formula & symmetry & system & theory & remark & result & measured \\
\hline
In2CS & P3m1 & (11-20) surface, 3.8 Å film & PBEsol & - & electron affinity χ 4.1 eV & - \\
IrPtGeSi & Pmc2$_1$ & - & MACE-MPA-0 (machine-learned potential) & - & formation enthalpy -0.5 eV atom⁻¹ & - \\
FeCo$_2$Ni$_3$ & P4mm & (110) facet, 3.5 Å thick film & PBEsol & - & net magnetic moment μ 1.5 Bohr magnetons per atom & - \\
wurtzite MgTe & P63mc & P substituting for Te, under -0.75% of biaxial strain in the (0001) plane, 5.56% P & HSE03 & - & computed largest E$_g$ near the Fermi energy 2.715 eV; computed highest occupied to lowest unoccupied eigenvalue gap 0.025 eV; total magnetic moment per cell 1 Bohr magnetons; highest spin magnetic moment among all atomic sites 0.161 Bohr magnetons & undoped MgTe (β, wurtzite, P63mc): band gap = 3.49 eV (direct) \\
gray tin (tin) & - & - & CHGNet 0.3.0 (machine-learned potential) & - & average volume per atom 37 Å³/atom & volume = 34.19 Å³/atom (diffraction) \\
ordered Sc$_{0.6}$In$_{0.2}$Al$_{0.2}$N & I4mm & - & LDA & doubtful: the gap is so narrow that the bands may be inverted & m$_h$* (harmonic average over directions) 0.336 m_e & - \\
cadmium metavanadate & C2/m & (010) facet, 5.4 Å thick film & SevenNet-0 (machine-learned potential) & - & surface energy 0.3 J m⁻² & - \\
B20 PtGa & - & (001) facet, 7.5 Å thick film & vdW-DF & - & N(E) within ~0.2 eV of E$_F$ 0.309 states/eV per atom & - \\
MgHf$_2$O$_5$ & Cmcm & (001) facet, 10.4 Å thick film & HSE06@PBE & - & valence band maximum below the vacuum level 6.7 eV & - \\
zinc iodide & - & S on the I site (SI) in a sheet, sublattice concentration 1/24 & LDA & doubtful: it includes the strain energy of another functional's geometry & ΔE$_{sub}$ 1.5 eV & - \\
ordered W$_{0.5}$Mo$_{0.5}$S$_{1.5}$Te$_{0.5}$ & Imm2 & neutral W-on-Mo antisite (WMo) (site 2 of 2), 24-atom host supercell & PBE+D3(BJ) & - & average outward movement of the atoms coordinating the defect site 0.000 Å; largest host-atom relaxation distance 0.009 Å & - \\
Ge4SSe2Te & R3m & - & PBE & - & computed largest E$_g$ near the Fermi energy 0.436 eV; computed highest occupied to lowest unoccupied eigenvalue gap 0.436 eV & - \\